DFT results

Crystal	Symmetry	Case	observed	Theory	Cell volume per atom [A^3/atom]
TaFeB	Cmcm, orthorhombic	at 8 gigapascals	-	PET-OMat-S (machine-learned potential)	11.1
Sn<sub>2</sub>ZrSe<sub>5</sub>Te	P3m1, trigonal	-	-	r2SCAN+rVV10	27.2
GaAl<sub>4</sub>N<sub>2</sub>As<sub>3</sub>	I-4m2, tetragonal	at 3 gigapascals	-	HSE06 hybrid DFT	16.4
Hf5Zr3N8	P2/m	-2.25% biaxial strain in the (001) plane	-	DFT (PBEsol)	11.2
MgAg<sub>2</sub>SnTe<sub>4</sub>	Ama2, orthorhombic	-	-	HSE06 hybrid DFT	33.7
Cd<sub>3</sub>Hg<sub>2</sub>ZnTe<sub>6</sub>	Cm, monoclinic	-	-	MACE-MPA-0 (machine-learned potential)	35.6
NaSbSe<sub>2</sub>	R-3m, rhombohedral	-	-	DFT (PBEsol)	25.4
HfSi	F-43m, cubic	-	HfSi (Pnma): volume = 16.97 Å³/atom (diffraction)	DFT (PBEsol)	26.9
C<sub>7</sub>H<sub>8</sub>N<sub>4</sub>S	P2<sub>1</sub>, monoclinic	at 2 gigapascals	C7H8N4S (P21) at ambient pressure: volume = 10.49 Å³/atom (296 K, diffraction)	rVV10	8.7
LiSn2Cl5	P1	-	-	DFT (PBEsol)	26.7
Mo<sub>3</sub>Cr<sub>2</sub>	P4/mmm, tetragonal	uniaxial [001] strain of -1.2%	-	r2SCAN meta-GGA	13.9
CaCdZnSi2	I-4m2	-	-	mBEEF	20.0
KCu<sub>4</sub>S<sub>3</sub>	P4/mmm, tetragonal	(001)-plane biaxial strain: +1%	-	DFT (PBEsol)	16.8
Ti<sub>2</sub>Ta<sub>5</sub>	R-3m, rhombohedral	uniaxial [11-20] strain of +1%	-	r2SCAN meta-GGA	17.8
gray As	-	at 0.5 gigapascals	As (R-3m) at ambient pressure: volume = 21.53 Å³/atom (diffraction)	r2SCAN+D3(BJ)	21.3
Pd3Tl2SeS	R3m	-	-	r2SCAN meta-GGA	20.7